Computed values

A (11-20) slab of Ga5N2P2As in R3m (thickness t = 7.2 Å) was studied in GGA-PBE, where its VBM depth below vacuum equals 5.21 eV.
The (11-20) surface of Al2PSb in R3m (4.1 Å film) was studied in PBE0@PBE, where its VBM depth below vacuum equals 6.30 eV.
A (100) slab of Si2CN4 in Aea2 (thickness t = 13.8 Å) was studied in DFT-LDA, where its VBM depth below vacuum equals 6.89 eV.
Within GGA-PBE, the (11-20) surface of CdSe in P63/mmc (4.1 Å film) is found to have a VBM depth below vacuum of 6.03 eV. When CdSe (wurtzite, P63mc) is measured, the ionisation energy is 6.5 eV.
Within DFT-LDA, a sheet of titanium tin selenide (TiSn3Se8) in P2/m (2 ML) is found to have a VBM depth below vacuum of 6.03 eV.
Within HSE06@PBE, a sheet of Sn2Ge2S3Te in Pm (1 layer) (remark: doubtful) is found to have a VBM depth below vacuum of 4.71 eV.
A (100) slab of ordered Sn0.5Si0.5O2 in Pmn2_1 (thickness t = 7.5 Å) was studied in HSE06+D3(BJ) (remark: doubtful: the cell's symmetry or starting geometry may have kept it from a lower structure), where its VBM depth below vacuum equals 7.71 eV.
Within GGA-PBE, a (11-20) slab of ordered Mg0.25Zn0.75O in R3m (thickness t = 4.8 Å) is found to have a VBM depth below vacuum of 5.63 eV.
A (110) slab of LaSO in Cmce (thickness t = 8.2 Å) was studied in revPBE, where its VBM depth below vacuum equals 3.43 eV.
A (11-20) slab of ordered Sn0.5Si0.5C in R3m (thickness t = 10.0 Å) was studied in GGA-PBEsol, where its VBM depth below vacuum equals 5.06 eV.
A sheet of ordered PtS0.5Se1.5 in Pm (1-layer) was studied in rev-vdW-DF2 (remark: doubtful), where its VBM depth below vacuum equals 6.16 eV.
Within r²SCAN, a (110) slab of c-boron phosphide (thickness t = 16.0 Å) is found to have a VBM depth below vacuum of 5.68 eV.
Within r2SCAN+D3(BJ), a sheet of MoSeTe in R3m (1-layer) (remark: doubtful) is found to have a VBM depth below vacuum of 5.72 eV.
A (11-20) slab of rhombohedral germanium selenide (thickness t = 9.8 Å) was studied in DFT-LDA, where its VBM depth below vacuum equals 4.97 eV. When GeSe (orthorhombic layered, Pnma) is measured, the ionisation energy is 5.48 eV (XPS).
The (100) surface of InGaSb2 in Pmn21 (8.9 Å film) was studied in PBE+D3, where its VBM depth below vacuum equals 4.70 eV.
Within GGA-PBE, a (11-20) slab of wurtzite gallium antimonide (thickness t = 8.6 Å) is found to have a VBM depth below vacuum of 4.64 eV. When GaSb (F-43m) is measured, the ionisation energy is 4.8 eV (photoemission threshold).
A (110) slab of zinc-blende magnesium oxide (thickness t = 9.6 Å) was studied in HSE06@PBE, where its VBM depth below vacuum equals 6.89 eV. When MgO (Fm-3m) is measured, the ionisation energy is 9.1 eV (UPS).
Within GGA-PBEsol, the (11-20) surface of CuPt-ordered Ga2PAs in R3m (4.0 Å film) is found to have a VBM depth below vacuum of 5.01 eV.
Within GGA-PBE, the (11-20) surface of AuInTe2 in P3m1 (6.9 Å film) is found to have a VBM depth below vacuum of 5.07 eV.
Within HSE06@PBE, a (010) slab of cadmium lead oxide (CdPbO2) in P2_1/m (thickness t = 6.0 Å) is found to have a VBM depth below vacuum of 5.86 eV.
A sheet of AsSbCl3I3 in P3 (2 ML) was studied in PBE+D3(BJ) (remark: doubtful), where its VBM depth below vacuum equals 6.77 eV.
A (001) slab of chlorargyrite (silver chloride) (thickness t = 8.4 Å) was studied in GGA-PBE, where its VBM depth below vacuum equals 5.58 eV. When AgCl (Fm-3m) is measured, the ionisation energy is 6 eV (photoemission threshold).
Within GGA-PBEsol, a sheet of Nb2O5 is found to have a VBM depth below vacuum of 9.31 eV.
Within GGA-PBEsol, a (010) slab of alumotantite (aluminum tantalate) (thickness t = 16.9 Å) is found to have a VBM depth below vacuum of 7.10 eV.
Within PBE+D3(BJ), a (10-10) slab of 2H-aluminum phosphide (thickness t = 16.7 Å) is found to have a VBM depth below vacuum of 5.68 eV.
Within GGA-PBEsol, the (100) surface of NaAlSi in P4/nmm (4.1 Å film) is found to have a VBM depth below vacuum of 3.23 eV.
Within DFT-LDA, a (110) slab of zinc-blende copper(I) bromide (thickness t = 8.1 Å) (remark: doubtful: this method may have relaxed the cell to another structure than the given one) is found to have a VBM depth below vacuum of 5.53 eV.
A (001) slab of rock-salt zinc oxide (thickness t = 8.5 Å) was studied in HSEsol, where its VBM depth below vacuum equals 6.25 eV. In experiments on ZnO (P63mc), the ionisation energy is 7.82 eV (photothreshold).
A (11-20) slab of ordered CdS0.5Se0.5 in P3m1 (thickness t = 6.3 Å) was studied in GGA-PBEsol, where its VBM depth below vacuum equals 5.95 eV.
Within r²SCAN, a (010) slab of AlB3N2P2 in Cm (thickness t = 4.6 Å) is found to have a VBM depth below vacuum of 5.50 eV.
Within r²SCAN, a (110) slab of 3C-silicon carbide (H-terminated 6.2 Å slab) is found to have a VBM depth below vacuum of 5.35 eV.
A (110) slab of sodium lithium selenide (NaLiSe) in F-43m (thickness t = 18.4 Å) was studied in HSE06@PBE (remark: doubtful: the cells may differ in a second way, such as a distortion that only some of them made, so their differences needn't come from the stated change), where its VBM depth below vacuum equals 5.09 eV.